Simulation summary

Q: What does HSE06 hybrid DFT give for lanthanum scandium oxide (#187) (in the unit cell of LaYO3)?
A: The computed Eg^dir is 3.216 eV.
Experimentally, unstrained LaScO3 (Pnma) has a band gap of 6.0 eV (onset of optical conductivity).

Task: estimate the LMBJ result for pyroxene-type BiGaO3 (ε_biax = +1.5% in the (010) plane, all other strains zero).
Answer: computed band gap 3.31 eV

Task: estimate the HSE06 hybrid DFT result for CdSnGeO4 (#26).
Answer: computed band gap 1.12 eV

Q: What does DFT (PBEsol) give for NaRhS2 (#166)?
A: The electron effective mass is 0.35 m_0.